Simulation summary

Formula	Space group	Case	measured	Functional	Result
Ti2VTa2C5	R-3m	(0001) biaxial strain, ε = -0.75%	-	r2SCAN meta-GGA	E(ε) − E(0) 2.333 meV/atom; mean in-plane normal stress in the tension-positive convention -4.933 GPa
Ti2CoCu	P4/mmm	+0.5% biaxial strain in the (100) plane	-	DFT (PBEsol)	c 6.255 Å; mass per unit volume 6.803 g/cm³; mean nearest-neighbour (NN) spacing 2.566 Å; shortest Cu–X distance (X in the first shell) 2.637 Å; longest center-to-vertex distance in the Cu coordination polyhedron 3.128 Å; strain component in the direction normal to (100) -0.800 %
VN	P63/mmc	-	VN (Fm-3m): volume 8.79 Å³/atom (diffraction)	GFN1-xTB (tight binding)	volume 7.8 Å^3/atom
GaAl3AsSb3	Cm	(100) biaxial strain, ε = +2%	-	DFT-LDA	volume 27.9 Å^3/atom
NbZr2Ta5Si4	Cmm2	-	-	DFT (PBEsol)	ΔHf -0.65 eV atom⁻¹
Al4PAs2Sb	Pm	-	-	PET-OMAD-S (machine-learned potential)	ΔHf -0.36 eV atom⁻¹
NbV3O8	Cm	-	-	DFT (PBEsol)	ΔHf -2.48 eV atom⁻¹
HfNi5	F-43m	at p = 10 GPa	HfNi5 (fcc, F-43m) at ambient pressure: a = 6.69 Å	DFT (PBE)	length of lattice vector a 6.579 Å; mass per unit volume 11.01 g/cm³; mean nearest-neighbour (NN) spacing 2.448 Å; average distance from the Ni site to its first coordination shell 2.498 Å
MgCdZn2O4	Pm	-	-	MACE-MPA-0 (machine-learned potential)	ΔHf -1.55 eV atom⁻¹
Pb2TiSnO6	I4mm	+1.6% biaxial strain in the (001) plane	-	DFT-LDA	CBM effective mass 0.30 m_0
NaCaLaCl6	P312	-	-	PET-MAD-S 1.6 (machine-learned potential)	ΔHf -2.57 eV atom⁻¹
In3P2As	P3m1	-	-	DFT-LDA	K0 67 GPa